Simulation summary

At the r²SCAN+D3(BJ) level, As1 Ca2 Na1 O1 in P4/mmm shows a computed smallest direct gap of 1.279 eV.
At the HSE level, Mg1 O1 in R3m shows a computed smallest direct gap of 5.207 eV. Measurements on Mg1 O1 (Fm-3m) find a band gap of 7.7 eV (direct, optical).
At the B1WC level, LiLaS2 in I41/amd (on the lattice of LiYS2) shows a computed smallest direct gap of 2.592 eV.
At the DSH level, Ca1 Mg1 O2 in P3121 shows a computed smallest direct gap of 6.920 eV.
At the GLLB-SC level, rocksalt SrO shows a computed smallest direct gap of 6.999 eV. As measured, SrO (Fm-3m) has a smallest direct gap of 5.79 eV (NaCl type, single crystal, 2 K, direct gap at X point).
According to evGW@r²SCAN, ZnTlAlSe3Te in P1 has a computed smallest direct gap of 1.675 eV.
At the evGW0@r²SCAN level, As2 O7 Zn2 in C2/m (on the lattice of Mn2As2O7) shows a computed smallest direct gap of 4.862 eV.
At the rSCAN level, Al2 Li2 S1 Se3 in C2 shows a computed smallest direct gap of 3.574 eV.
At the DSH level, delafossite AgAlO2 in R-3m shows a computed smallest direct gap of 4.952 eV.
At the GGA-PBEsol level, Al1 In3 P3 Sb1 in Pmm2 shows a computed smallest direct gap of 0.461 eV.
According to evGW0@r²SCAN, F1 H2 K2 Na1 in Cm (-2.4% biaxial strain in the (001) plane) has a computed smallest direct gap of 6.931 eV.
According to DD-RSH-CAM, Ge1 Rb2 S4 Zn1 in I-42m has a computed smallest direct gap of 4.937 eV.
At the HSEsol level, O2 Te1 in Fdd2 (+1% uniaxial strain along [010]) shows a computed smallest direct gap of 5.119 eV. In experiments on unstrained O2 Te1 (alpha-O2 Te1 (paratellurite), P41212), the smallest direct gap is 3.79 eV (powder, diffuse reflectance spectroscopy).
At the DFT-LDA level, Sn2Ge2STe3 in R3m (+1.5% biaxial strain in the (0001) plane) shows a computed smallest direct gap of 0.310 eV.
According to GGA-PBEsol, Ba1 S3 Sn1 in C2/m has a computed smallest direct gap of 0.627 eV.
At the r²SCAN level, Ag1 Te1 Tl1 in P-6m2 (remark: doubtful: the gap is so narrow that the bands may be crossed or inverted) shows a computed smallest direct gap of 0.660 eV.
At the HSE level, Be1 Cd3 Te5 Zn1 in R3m shows a computed smallest direct gap of 1.778 eV.
At the HSE level, Br1 Cs2 I1 K2 O1 in I4mm (on the lattice of Cs2Rb2OIBr) shows a computed smallest direct gap of 2.446 eV.
At the HSE level, Ag2ZnSiTe4 in I-4 shows a computed smallest direct gap of 1.559 eV and a hole mass (harmonic mean over directions) of 0.274 m_e.
According to r²SCAN, Pb3ZnSn2S6 in C2/m (on the lattice of Pb3CdSn2S6) has a computed smallest direct gap of 0.842 eV.
According to HSE, GaAl2BN4 in I-4 (-1% biaxial strain in the (001) plane) has a computed smallest direct gap of 4.387 eV.
According to HSE06+D3, C3 S2 in Cmce (at 0.5 GPa) has a computed smallest direct gap of 2.696 eV.
According to AM05, cubic MgO2 has a computed smallest direct gap of 3.898 eV. Measurements on MgO2 (Pa-3) find an optical gap of 4.41 eV (nanostructure, UV-Vis absorption).
At the HSE level, Hf2 N2 O1 in C2/m shows a computed smallest direct gap of 3.281 eV.